Q: What does PBE give for Pb5 Sr3 [Cmcm] (no spin)?
A: The E_form is -0.45 eV atom⁻¹.

Q: What does PBE give for Ba3Hg3Bi4 [I-43d]?
A: The density ρ is 8.78 g/cm^3, the energy above the lowest-energy combination of other phases is -7 meV/atom, the energy of cohesion is 2.24 eV atom⁻¹ and the DOS at the Fermi level is 0.116 per eV per atom.

Q: What does r2SCAN give for B2 TaRu [Pm-3m] (no spin)?
A: The E_form is -0.31 eV atom⁻¹.

Task: estimate the DD-r2SCANH with spin-orbit coupling result for lead lutetium tantalate [I4].
Answer: computed bandgap 3.73 eV

Task: estimate the HSE06 result for monoclinic lithium metaborate.
Answer: computed bandgap 7.41 eV
In the lab, it shows an optical gap of 7.56 eV (vacuum-UV transmission cutoff).

Task: estimate the HSE06 result for Cl3 I9 Nb4 [P1].
Answer: computed bandgap 1.02 eV

Task: estimate the r2SCAN+rVV10 result for arsenic sulfoiodide [C2/m].
Answer: magnetization M 0.00 μB per atom

Task: estimate the r2SCAN+U+rVV10 result for (NO2)CoNF4 [P-1].
Answer: E_form -1.19 eV atom⁻¹